Calculated properties

At the DFT-PBE level, the (001) facet of wolframite NiWO₄ (7.4 Å film) shows a calculated energy gap of 0.51 eV. Measurements on bulk NiWO4 (monoclinic wolframite, P2/c) find a band gap of 3.0 eV (powder, 300 K, optical absorption).

According to DFT-r2SCAN, the (010) facet of SnGeSb₂Te₅ (space group Cm, monoclinic) (6.2 Å film) has a calculated energy gap of 0.95 eV.

At the DFT-PBE level, a thin film exposing the (0001) face of GeO₂ (about 10 Å thick) shows a calculated energy gap of 3.32 eV.

At the WC level, B1 BaS shows a calculated energy gap of 1.93 eV. Measurements on it find a band gap of 3.78 eV.

At the HSEsol level, a two-dimensional structure of HfSSe (space group P2₁/m, monoclinic) (1 layer) shows a calculated energy gap of 1.41 eV.

At the PBE0@PBE level, HfGeSn₂O₈ (space group Immm, orthorhombic) shows a calculated energy gap of 3.65 eV.

According to vdW-DF-C09, the Co-Ag-Cu compound Co₂AgCu₄ (space group C2/m, monoclinic) has a calculated energy gap of 0.00 eV.

According to revPBE, the (11-20) facet of ordered AlP₀.₅As₀.₂₅Sb₀.₂₅ (space group R3m, rhombohedral) (10.1 Å film) has a calculated energy gap of 0.46 eV.

According to B3LYP, a sheet of WSeTe (space group R3m) (3 layers) has a calculated energy gap of 1.11 eV.

According to HSE06@PBE, ordered In₀.₅Ga₀.₅S₀.₅Se₀.₅ (space group R3m, rhombohedral) has a calculated energy gap of 1.06 eV.

According to DFT-r2SCAN, a two-dimensional structure of 2H-WTe₂ (2 layers) has a calculated energy gap of 1.13 eV. When WTe2 (1T' monolayer, Pmn21) is measured, the band gap is 0.06 eV (monolayer, film, doped, ARPES).

According to DFT-HSE06, the (11-20) facet of In₂AlAs₂Sb (space group P3m1, trigonal) (4.3 Å film) has a calculated energy gap of 2.15 eV.